First-principles data

Q: What does BLYP give for wurtzite CdTe?
A: The calculated minimum direct band gap is 0.323 eV.
Experiment gives CdTe (P63mc) a band gap of 1.47 eV (film, UV-Vis absorption).

Q: What does rSCAN give for Li2TaNbO6 (Amm2) (at 10 GPa)?
A: The calculated minimum direct band gap is 3.861 eV.